Simulation summary

crystal  method  calculated minimum direct band gap [eV]  measured
high quartz (silica)  RS-DDH  10.20  SiO2 (P42/mnm): optical gap 8.75 eV (single crystal, 290 K, optical absorption threshold)